First-principles data

Compound	Space group	Case	Functional	Volume [Å³/atom]	observed
C16H4F10N4	P-1	P = 4 GPa	rVV10	9	C16H4F10N4 (P-1) at ambient pressure: volume = 10.82 Å³/atom (100 K, diffraction)
ScCuBe2Te4	I-42m	-	r²SCAN	26	-
TaHf2Cu6As6	P-31m	-	GGA-PBEsol	16	-
Ti4NbMoNi2	P4/mmm	-	HSE	15	-
wurtzite InAs	P63mc	-	DFT-LDA	28	InAs (F-43m): volume = 27.79 Å³/atom (diffraction)
Al4Cu2Ag	R-3m	-	EAM (force field)	16	-
CuCo5	Cmmm	+2.25% biaxial strain in the (100) plane	MEAM (force field)	12	-
Nb3Ru2Mo2	R-3m	-	HSE	16	-
Mn2N	P-31m	parallel magnetic moments	WC	10	-
TiSrH4	R-3m	P = 2 GPa	r2SCAN+SOC	10	-
GaAgS2	R-3m	-	PET-OMat-S (machine-learned potential)	21	GaAgS2 (I-42d): volume = 21.30 Å³/atom (diffraction)
Mg2Co2Ga3	C2/m	+1% biaxial strain in the (001) plane	r²SCAN	15	-